Computed values

| crystal | symmetry | system | functional | remark | result | measured |
|---|---|---|---|---|---|---|
| Hf2SSe3 | P-3m1 | - | PBE+D3(BJ) | - | formation energy from the elements -1.42 eV atom⁻¹ | - |
| 3C-AlN | - | (110) facet, 15.5 Å thin film | GGA-PBEsol | - | IP 5.73 eV | AlN (P63mc): ionisation energy = 9.5 eV (air-exposed epitaxial film, unchanged after sputter and anneal, synchrotron ARUPS) |
| ordered Hf0.5Zr0.5O2 | P-4m2, No. 115 | neutral O vacancy (V_O) (site 2 of 2), (001)-oriented, in-plane biaxial strain of -0.75%, supercell size 24 atoms | GGA-PBEsol | - | computed largest energy gap near the Fermi level 2.815 eV; computed energy gap between occupied and unoccupied states 1.223 eV | - |
| Ge2 Nb1 | P3_212, No. 153 | - | LDA | doubtful: the average over energy may be far from the value at the Fermi level itself, and can even change the other way | mean density of states in a window of roughly ±0.4 eV centred on E_F 0.354 states/eV per atom | - |
| Pb3SeTe2 | P-3m1 | (10-10) surface, 7.8 Å film | GGA-PBEsol | - | electron affinity χ 4.15 eV | - |
| Cu1 Y1 | - | (110)-oriented film, with a thickness of about 7 Å | GGA-PBE | - | WF 3.19 eV | - |
| Be2 Ge1 Li1 Pb1 | P4/nmm, No. 129 | (100) facet, 3.9 Å thin film | GGA-PBEsol | - | computed electronic band gap 0.00 eV | - |
| Hf1 N3 Zr2 | I4/mmm, No. 139 | (001) facet, 20.6 Å thin film | r²SCAN | - | mean density of states in a window of roughly ±0.2 eV centred on E_F 0.331 states/eV per atom | - |
| ordered In0.5Ga0.5P0.5As0.5 | R3m, No. 160 | (11-20) facet, 6.1 Å thin film | HSE | - | computed electronic band gap 0.93 eV | - |
| Fe | - | (001)-oriented film, ≈7 Å thick, Fe → Ti substitution at the outermost Fe sites | GGA-PBEsol | doubtful | magnetization M 0.83 μB/atom | - |
| Ag1 Ca1 Zn1 | C2/m, No. 12 | (001) facet, 10.6 Å thin film | GGA-PBEsol | - | WF 2.99 eV | - |
| ordered Hf0.5Zr0.5Si | P2_1/m, No. 11 | (010) facet, 3.8 Å thin film | WC | doubtful: it includes the strain energy of another functional's geometry | surface energy 2.18 J/m² | - |
| Co3 W1 | Pm-3m, No. 221 | - | GGA-PBE | - | a-axis lattice constant 3.592 Å; mass per unit volume 12.93 g/cc; average nearest-neighbour interatomic distance 2.540 Å; shortest interatomic distance 2.540 Å | - |
| Se4 Sn1 Ti1 | P-3m1, No. 164 | - | PBE+D3(BJ) | - | mean density of states in a window of roughly ±0.4 eV centred on E_F 0.284 states/eV per atom | - |
| marcasite-type OsP2 | Pnnm | - | r²SCAN | - | formation energy from the elements -0.61 eV atom⁻¹ | formation enthalpy = -33 kcal/mol, or -0.477 eV/atom (298 K) |
| Bi3 Sb1 Se6 | - | neutral Bi vacancy (V_Bi) (site 2 of 3) in a sheet, cell size N_atoms = 20 | PBE+D3(BJ) | doubtful: the moment doesn't fit the electron count, so bands are partly filled on this k-mesh | total spin moment m_s of the cell 0.779 μ_B; largest on-site spin moment 0.131 μ_B | - |
| C1 Si7 | P-43m, No. 215 | N replacing C (N_C), substitution level 1/4 | GGA-PBE | - | a-axis lattice constant 5.192 Å; average distance from the dopant site to its 4 nearest neighbors 2.029 Å; ΔV/V (per-atom volumes) -0.115 % | - |
| Te2Se | P1 | I substituting for Te, 1 in 18 | GGA-PBE | - | a-axis lattice constant 4.408 Å; b-axis lattice constant 4.401 Å; c-axis lattice parameter 5.785 Å; average distance from the dopant site to its 2 nearest neighbors 3.225 Å; ΔV/V (per-atom volumes) -1.060 % | - |
| ordered Zn0.5Cd0.5GeP2 | I-4, No. 82 | - | GGA-PBE | - | computed electronic band gap 0.85 eV | - |
| tungstenite (WS2) | P6_3/mmc, No. 194 | neutral S vacancy (V_S), supercell size: 24 atoms, chemical potential limit: S-rich | r²SCAN+D3(BJ) | - | defect formation enthalpy ΔH_f 3.53 eV | - |
| CoNiGeSi | P21/m | (010) surface, 9.7 Å film | r²SCAN | - | mean density of states in a window of roughly ±0.2 eV centred on E_F 0.406 states/eV per atom | - |
| F6 Na2 Th1 | P-62m, No. 189 | (10-10) facet, 5.2 Å thin film | r²SCAN+D4 | - | electron affinity χ 0.96 eV | - |
| C4 Si3 Ti1 | P3m1, No. 156 | (11-20) facet, 7.8 Å thin film | PET-OMAD-S (machine-learned potential) | - | surface energy 2.31 J/m² | - |
| YAl4N5 | Immm | - | PET-MAD-S 1.6 (machine-learned potential) | - | volume 9.7 Å³ per atom | - |
| Nb3 S4 Se4 V1 | - | 2D sheet | HSE03 | - | computed electronic band gap 0.00 eV | - |
| MnP-type PdSn | - | (100) facet, 9.1 Å thin film | rev-vdW-DF2 | - | computed electronic band gap 0.00 eV | bulk PdSn (B31, Pnma): band gap = 0 eV (a metal, no gap) |
| MgZn3Si4N8 | R-3m | - | GGA-PBEsol | - | electron band mass 0.41 m_0 | - |
| In2SeS | Pmn21 | - | PET-MAD-S 1.6+D3(BJ) (machine-learned potential) | - | S-wave velocity of the polycrystalline material 1.924 km/s; θ_D from elastic constants 216.6 K | - |
| C1 Hf1 Si1 Zr1 | Pmc2_1, No. 26 | - | r²SCAN | - | volume 14.4 Å³ per atom | - |
| C2 Si1 Zr1 | P6_3mc, No. 186 | (10-10) facet, 14.2 Å thin film | GGA-PBE | - | electron affinity χ 3.00 eV | - |
| fcc La | - | - | PET-OMat-S (machine-learned potential) | - | v_L (polycrystal) 2.394 km/s; S-wave velocity of the polycrystalline material 1.324 km/s; θ_D from elastic constants 132.2 K | Debye temperature = 140 K (compiled low-temperature limit); La (P63/mmc): transverse speed of sound = 1.486 km/s (293 K); La (α, P63/mmc): longitudinal speed of sound = 2770 m/s |
| Al4Zr2C5 | R-3m | neutral Zr vacancy, 33-atom cell | GGA-PBEsol | - | average outward movement of the atoms coordinating the defect site 0.116 Å; largest atomic shift in the host crystal 0.138 Å | - |